Simulation summary

crystal, symmetry, system, experiment, functional, result
monoclinic HfTi7Si7Ge, "Pm, no. 6", at a pressure of 4.5 GPa, -, DFT-PBE, average DOS within approximately ±0.4 eV of the Fermi level 0.387 states/eV per atom
cubic perovskite GeTiO3, -, -, -, DFT-PBEsol, bulk modulus B0 198 GPa
HfN, F-43m, -, HfN (Fm-3m): volume 11.53 Å³/atom (diffraction), DFT-PBEsol, average volume per atom 14.4 Å³/atom
monoclinic SnSSe, "C2/m, no. 12", uniaxially strained by -2.25% along [010], -, PBE+D3(BJ), a-axis length 13.60 Å; lattice parameter b 3.675 Å; c-axis length 6.522 Å; mass density 5.332 g/cc; mean nearest-neighbour (NN) spacing 2.622 Å; distance from selenium to the closest atom in its first coordination shell 2.699 Å
rhombohedral NaNbO3, "R3m, no. 160", -, NaNbO3 (Pbcm): volume 11.88 Å³/atom (diffraction), PET-OMat-S (machine-learned potential), average volume per atom 13.1 Å³/atom
tetragonal RbInZr2O6, "I-42m, no. 121", at a pressure of 4 GPa, -, DFT-PBE, ΔV/V0 -2.559 %
MoW3Te8, Imm2, -2.25% uniaxial strain along [001], -, rev-vdW-DF2, longest Te–X distance (X = first-shell neighbor) 2.737 Å; average transverse strain 0.453 %
W4VN5, I4/m, at 4.5 GPa, -, DFT-PBEsol, average volume per atom 9.8 Å³/atom